Calculations on Ti2C (space group R-3m) with DFT-LDA (remark: doubtful: it includes the strain energy of another functional's geometry) yield an E_f of -0.7 eV/atom. Calculations on a Te_As center in CuPt-ordered Ga2PAs (space group R3m) (site fraction 1/7) with PBE+D4 (remark: doubtful: it includes the strain energy of another functional's geometry) yield a substitution energy E_sub of 0.9 eV. Calculations on a neutral v_N center in Al2NP (space group R3m) (periodic cell with 28 atoms) with GGA-PBEsol (remark: doubtful: the moment doesn't fit the electron count, so bands are partly filled on this k-mesh) yield a net spin magnetization integrated over the cell of 0.789 μB and a maximum local spin moment of 0.036 μB. Calculations on the (11-20) surface of GeSi2C2Sn (space group P3m1) (5.2 Å film) with GGA-PBEsol yield an E_vac − E_F of 4.7 eV. Calculations on a neutral Mg_Zn center in ZnMg2O3 (space group P-3m1) (periodic cell with 24 atoms) with GGA-PBE yield a mean radial displacement of the defect's first coordination shell (positive outward) of -0.024 Å and a max. displacement of host atoms of 0.024 Å. With r²SCAN, we obtain for an Al_Co center in CoF2 (space group P4_2/mnm) (-1.6% biaxial strain in the (001) plane, 1/8 doping) (remark: doubtful: it includes the strain energy of another functional's geometry) a substitution energy E_sub of -4.0 eV. With GGA-PBEsol, we obtain for Ru3LaGeSi (space group P-6c2) an E_f of -0.5 eV/atom. Calculations on a W_I center in LiIO3 (space group P3) (site fraction 1/6) with GGA-PBEsol yield a calculated largest gap near E_F of 2.947 eV and a calculated ε(lowest unoccupied) − ε(highest occupied) of 0.000 eV. Measurements on undoped LiIO3 (P63) find a band gap of 4.43 eV (experimental indirect gap at room temperature). Calculations on a two-dimensional (2D) nanosheet of Sb2STe2 (space group R3m) (1-layer) with PBE+D3(BJ) yield an electron effective mass m* of 0.12 mₑ. Calculations on the Ti4HfN5 (001) surface (space group Immm) (7.6-Å-thick slab) with GGA-PBE yield a D(E) averaged from about 0.2 eV below to about 0.2 eV above E_F of 0.543 states/eV per atom. Calculations on a two-dimensional (2D) nanosheet of MoV2O8 with PW91 yield a calculated band gap of 1.3 eV. Calculations on the (11-20) surface of Hg3Zn2SeTe4 (space group R3m) (4.4 Å film) with GGA-PBEsol yield a surface formation energy of 0.1 J m-2. Calculations on the (10-10) surface of Sc2InN3 (space group P-3m1) (11.1 Å film) with SCAN yield an ionisation energy of 3.8 eV. With MACE-MPA-0 (machine-learned potential), we obtain for SnSi2O6 (space group C2) an E_f of -2.5 eV/atom. With GGA-PBE, we obtain for a neutral v_Al center in AlGa2As3 (space group P3m1) (periodic cell with 54 atoms) a mean radial displacement of the defect's first coordination shell (positive outward) of -0.167 Å and a max. displacement of host atoms of 0.283 Å. Calculations on a neutral Pb_S center (next to 3 Pb) in Zn2Pb6S3Se5 (space group Pm) (32-atom supercell, referenced to the pure elements) with r²SCAN yield an E_form of 3.2 eV. Calculations on a neutral Sn-on-Si antisite (site 1 of 2) in SnSi6Ge7 (space group R3) (28-atom cell) with HSEsol yield a calculated largest gap near E_F of 1.047 eV and a calculated ε(lowest unoccupied) − ε(highest occupied) of 1.047 eV. With PBE+D3(BJ), we obtain for a two-dimensional (2D) nanosheet of CuSnO2 (space group P4mm) (1-layer) an E_f of -0.7 eV/atom. Calculations on a neutral v_Zr center in Zr2Hf3Se10 (space group P-3m1) (45-atom supercell, referenced to the pure elements) with PBE+D3(BJ) yield an E_form of 7.5 eV. With MACE-MPA-0 (machine-learned potential), we obtain for a neutral v_Rb center in YRbS2 (space group R-3m) (28-atom supercell, referenced to the pure elements) an E_form of 2.2 eV. Calculations on a two-dimensional (2D) nanosheet of α-ZrNI (space group Pmmn) (1-layer) with r2SCAN+D3(BJ) yield an electron affinity of 4.4 eV. Calculations on Si substituting for Ge in MnP-type PdGe (space group Pnma) (12.5% Si) with GGA-PBE yield a D(E) averaged from about 0.4 eV below to about 0.4 eV above E_F of 0.288 states/eV per atom. With HSE06@PBE, we obtain for a two-dimensional (2D) nanosheet of α-MoO3 (2-layer-thick film) an electron affinity of 6.3 eV. Measurements on MoO3 (Pnma) find an electron affinity of 6.4 eV. Calculations on a two-dimensional (2D) nanosheet of Sb4S3Te3 (space group Cm) (2-layer-thick film) with PBE+D3(BJ) (remark: doubtful) yield an ionisation energy of 5.6 eV. With PET-OMat-S (machine-learned potential), we obtain for a Ga_Si center (site 3 of 5) in Ge3Si5 (space group P3m1) (site fraction 1/20) a substitution energy E_sub of 0.3 eV. Calculations on a Zn_Al center in AlNi2As (space group Pmn2_1) (25% Zn-doped, at a (001) biaxial strain of -0.8% (ordered structure's axes)) with DFT-LDA yield a D(E) averaged from about 0.4 eV below to about 0.4 eV above E_F of 0.381 states/eV per atom. With r2SCAN+rVV10, we obtain for Pd3PtGe4 (space group Pm) (remark: doubtful: it includes the strain energy of another functional's geometry) an E_f of -0.5 eV/atom. With GGA-PBEsol, we obtain for the GaSb (100) surface (space group I-4m2) (16.4-Å-thick slab) a mean NN distance of 2.793 Å, a geometric slab thickness excluding atomic radii of 13.99 Å and a minimum atomic pair distance r_min of 2.788 Å. Calculations on a neutral v_Ge center (site 3 of 5) in SiGe5N8 (space group Pm) (periodic cell with 28 atoms) with HSE03 yield a calculated largest gap near E_F of 1.221 eV, a calculated ε(lowest unoccupied) − ε(highest occupied) of 0.232 eV, a net spin magnetization integrated over the cell of 4 μB and a maximum local spin moment of 0.619 μB. With GGA-PBEsol, we obtain for Zn5S4Se (space group Cm) an ε_s of 9. Calculations on the Na4H3F (110) surface (space group P4/mmm) (11.8-Å-thick slab) with PBEsol+D3(BJ) yield an ionisation energy of 4.3 eV. With GGA-PBE, we obtain for the CrTiO4 (010) surface (space group Cmmm) (9.7-Å-thick slab) a D(E) averaged from about 0.2 eV below to about 0.2 eV above E_F of 0.331 states/eV per atom, a DOS spin polarization near E_F of 100 % and a maximum local spin moment of 2.411 μB.